Calculated properties

1. cubic GeTe (Fm-3m): LDA+SOC volume 25 A^3/atom; vs measured: volume = 27.16 Å³/atom (diffraction)
2. YInGa<sub>2</sub>N<sub>4</sub> (Pmmm), at a pressure of 15 GPa: PW91 (remark: doubtful) density of states N(E) averaged over approximately E<sub>F</sub> ± 0.2 eV 0.096 states/eV per atom